DFT results

Within PBE+D3, lithium carbonate (Li2CO3) in C2/m is found to have a theoretical direct band gap of 4.593 eV. As measured, Li2CO3 (C2/c) has an optical gap of 7.5 eV (roughly, between 7.1 and 7.6 eV by the onset's assumed shape, at 295 K, by reflection electron energy loss spectroscopy).

NbW3CN3 in Cm (-3% biaxial strain in the (001) plane) was studied in DFT-PBE, where its mean atomic volume equals 10.1 Å3/atom.

A two-dimensional (2D) nanosheet of gallium selenide (GaSe) was studied in DFT-PBEsol, where its mean nearest-neighbour (NN) spacing equals 2.454 Å, its height difference Δz between the highest and lowest atoms equals 4.789 Å, its unit-cell parameter a equals 3.765 Å and its average distance from the Se site to its 3 nearest neighbors equals 2.472 Å.

Within DFT-HSE06, Ba3PbTi2O9 in P4mm (at 15 GPa) is found to have a theoretical direct band gap of 2.785 eV.

ordered Sn0.5Si0.25Ge0.25O2 in Pmmm was studied in MACE-MPA-0 (machine-learned potential), where its formation energy equals -1.90 eV/atom.

Within DFT-PBEsol, In5GaNAs5 in P3m1 is found to have a formation energy of 0.01 eV/atom.

Mn3Ni3Sn2 in Amm2 (+1.2% biaxial strain in the (001) plane) was studied in DFT-PBEsol, where its unit-cell parameter a equals 4.251 Å, its cell parameter along the b axis equals 5.401 Å, its c-axis lattice parameter equals 9.232 Å, its ρ equals 9.060 g/cm^3, its mean nearest-neighbour (NN) spacing equals 2.513 Å and its smallest first-neighbour distance of nickel equals 2.479 Å.

NiAs-type PtSb in P63/mmc (started as P63/mmc) was studied in DFT-r2SCAN, where its formation energy equals -0.44 eV/atom. Experiment gives it a formation enthalpy of -105 kJ/mol (298.15 K, direct synthesis calorimetry).

Within DFT-PBE, ScHfCr4 in P-3m1 is found to have a magnetization M of 0.00 Bohr magnetons per atom.

Within SevenNet-0 (machine-learned potential), SnHfO4 in P-421m (+3% uniaxial strain along [110]) is found to have a strain-induced change in total energy of 10.47 meV/atom and a uniaxial stress (tension positive) of 8.612 GPa.

Fe4O5 in Cmcm was studied in DFT-r2SCAN, where its electronic DOS in a window of about ±0.4 eV centered on the Fermi energy equals 0.339 states/eV per atom, its spin polarisation near the Fermi level equals -99.49 % and its maximum site-projected spin moment equals 3.787 μB.

Dy3Mn7BC in P63/mmc was studied in DFT-PBE, where its unit-cell parameter a equals 5.266 Å and its c-axis lattice parameter equals 14.24 Å.

Within DFT-r2SCAN, ordered Sn0.5Ge0.5Se0.75Te0.25 in P4/mmm (at 2 GPa) is found to have a (V − V0)/V0 of -3.410 %.

Within DFT-PBE, CsRbNaScF6 in P42/mmc is found to have a mean atomic volume of 17.5 Å3/atom.

Within DFT-PBE, Al3Nb3N8 in R-3m is found to have a mean atomic volume of 11.0 Å3/atom.

NaBiSeTe in P3m1 was studied in HSE06@PBE, where its theoretical electronic band gap equals 1.66 eV.

Within vdW-DF, BaAl2SnO6 in R32 is found to have a theoretical direct band gap of 0.424 eV.

Within DFT-HSE06, InAlO3 in R32 (on the lattice of InGaO3) is found to have a theoretical electronic band gap of 3.74 eV.

Within DFT-PBE, Ir2NiCu in I4/mmm is found to have a mean atomic volume of 13.1 Å3/atom.

ordered Ge0.5Si0.5C in R3m was studied in DFT-PBE, where its formation energy equals 0.07 eV/atom.

ordered Ba0.5Sr0.5TiO3 in Fm-3m (+1% uniaxial strain along [110]) was studied in PET-OMAD-S (machine-learned potential), where its strain-induced change in total energy equals 1.060 meV/atom and its uniaxial stress (tension positive) equals 2.761 GPa.

Within optB86b-vdW, a two-dimensional (2D) nanosheet of tungsten diselenide (WSe2) is found to have an electron work function of 5.12 eV.

Within MACE-MPA-0 (machine-learned potential), RuNiAl2 in P4/mmm is found to have a Hill shear modulus of 102.1 GPa, a modulus of elasticity (Hill average) of 256.7 GPa, an elastic stiffness c11 of 312.0 GPa, an elastic stiffness c12 of 128.5 GPa, an elastic stiffness c13 of 101.3 GPa and an elastic stiffness c33 of 299.1 GPa.

TiWNi4 in F-43m was studied in PET-OMat-S (machine-learned potential), where its polycrystalline P-wave velocity equals 5.659 km s⁻¹, its transverse acoustic velocity vT in polycrystalline form equals 3.025 km s⁻¹ and its ΘD (elastic) equals 435.3 K.

Na2Fe2F7 in Imm2 was studied in PBE+U, where its magnetization M equals 0.09 Bohr magnetons per atom. Experimentally, Na2Fe2F7 (weberite) has a saturation moment per atom of 0.0682 μB (4.2 K).

Within LAK, 27R-silicon carbide in R3m is found to have an orientationally averaged effective hole mass (harmonic average) of 0.599 m_0. When SiC (alpha, wurtzite, P63mc) is measured, the hole mass is 1 m_e (300 K).

WSSe in P3m1 was studied in PBE+D3(BJ), where its mean atomic volume equals 18.7 Å3/atom.

Within PET-MAD-S 1.6 (machine-learned potential), AgCuHgI4 in P222 (-2% biaxial strain in the (001) plane) is found to have a strain-induced change in total energy of 1.896 meV/atom and an average in-plane stress (σxx + σyy)/2 (tensile > 0) of -0.439 GPa.

PtCoAl4 in I422 was studied in DFT-r2SCAN, where its electronic DOS in a window of about ±0.2 eV centered on the Fermi energy equals 0.504 states/eV per atom.

Within LAK, cubic cesium silver antimony bromide is found to have an orientationally averaged effective hole mass (harmonic average) of 0.393 m_0.

rubidium lead trichloride (RbPbCl3) in Pm-3m (at 2 GPa) was studied in DFT (LDA) (remark: without LO-TO splitting), where its highest-frequency Γ mode without LO–TO splitting equals 209 1/cm.

GaHfAs2F in P-6m2 was studied in PET-MAD-S 1.6 (machine-learned potential), where its mean atomic volume equals 20.3 Å3/atom.